DFT results

Calculations on W2CoAl3 (R-3m) with DFT-PBEsol yield an E_form of -0.25 eV per atom.
With RPA@r2SCAN, we obtain for ZrSeHBr (R3m) an E_form of -1.31 eV per atom.
Calculations on Mn4CoRh7Al4 (P-43m) with DFT (r2SCAN) (remark: doubtful: it includes the strain energy of another functional's geometry) yield an E_form of -0.79 eV per atom.
With WC, we obtain for LiZrPdGa (P-43m) (remark: doubtful: it includes the strain energy of another functional's geometry) an E_form of -0.52 eV per atom.
Calculations on MnAuIn (I4mm) with PET-OMat-S (machine-learned potential) yield an E_form of 0.00 eV per atom.
With MACE-MPA-0 (machine-learned potential), we obtain for KVSe2 (P63/mmc) an E_form of -0.82 eV per atom.
With DFT (r2SCAN), we obtain for A15 Nb3Te an E_form of -0.24 eV per atom.
With DFT-PBEsol, we obtain for Zr4N3 (R3m) an E_form of -1.68 eV per atom.
Calculations on Na2LaYTe4 (P2/m) with hybrid DFT (HSE06) yield an E_form of -1.58 eV per atom.
Calculations on ordered GeS0.75Se0.25 (Pmm2) with DFT (LDA) (remark: doubtful: it includes the strain energy of another functional's geometry) yield an E_form of -0.30 eV per atom.
Calculations on SrBi2PbO6 (R3) with DFT-PBEsol yield an E_form of -1.53 eV per atom.
Calculations on Al4Ge4Te3S (Pm) with r2SCAN+rVV10 (remark: doubtful: it includes the strain energy of another functional's geometry) yield an E_form of -0.41 eV per atom.
Calculations on AlIrNiGa (F-43m) with PET-OMat-S (machine-learned potential) yield an E_form of -0.56 eV per atom.
With GAM, we obtain for BaYAs (I4/mmm) an E_form of -0.51 eV per atom.
With rev-vdW-DF2, we obtain for In3Al3As4Sb2 (Cm) (remark: doubtful: it includes the strain energy of another functional's geometry) an E_form of -0.22 eV per atom.
Calculations on ZrTaFe2Ir2Ga2 (P-4m2) with DFT-PBEsol yield an E_form of -0.49 eV per atom.
With DFT-PBEsol, we obtain for Hg3ZnS2Se2 (Cmm2) an E_form of -0.34 eV per atom.
With RPA@r2SCAN, we obtain for titanium monosilicide (TiSi) (Cmmm) an E_form of -0.44 eV per atom. In experiments on TiSi (Pnma), the formation enthalpy is -145 kJ/mol, or -0.752 eV/atom (direct reaction calorimetry).
With vdW-DF2, we obtain for Ba2Sr2LiZn (Amm2) (remark: doubtful: it includes the strain energy of another functional's geometry) an E_form of -0.09 eV per atom.
With MACE-MPA-0 (machine-learned potential), we obtain for Ba2SnTe3 (C2/c) an E_form of -1.27 eV per atom.
Calculations on TiTaFeRh (F-43m) with MACE-MPA-0 (machine-learned potential) yield an E_form of -0.37 eV per atom.
Calculations on HfWS4 (C2/m) with rev-vdW-DF2 yield an E_form of -1.13 eV per atom.
With DFT (r2SCAN), we obtain for TaTiAlMo5 (I4mm) an E_form of -0.07 eV per atom.
With DFT-PBEsol, we obtain for Mn2Mo2Cr3Ru (Pmmm) (remark: doubtful) an E_form of 0.12 eV per atom.
Calculations on AlGaTa2O8 (Cm) with DFT-PBEsol yield an E_form of -2.77 eV per atom.
Calculations on Ga5AlAs4Sb2 (P3m1) with DFT (r2SCAN) yield an E_form of -0.35 eV per atom.
With DFT (r2SCAN), we obtain for cubic perovskite PZO an E_form of -2.71 eV per atom.
Calculations on BaLaFeSbO6 (Cm) with DFT-PBEsol yield an E_form of -2.28 eV per atom.
Calculations on Re3Si2Te6 (P-31c) with PET-OMat-S (machine-learned potential) yield an E_form of 0.30 eV per atom.
Calculations on ReSSe (Cm) with BEEF-vdW (remark: doubtful: it includes the strain energy of another functional's geometry) yield an E_form of -0.22 eV per atom.
With rSCAN, we obtain for SbAlAs2 (P3m1) an E_form of -0.14 eV per atom.
Calculations on HfTiSi (P4/nmm) with hybrid DFT (HSE06) (remark: doubtful: it includes the strain energy of another functional's geometry) yield an E_form of -0.79 eV per atom.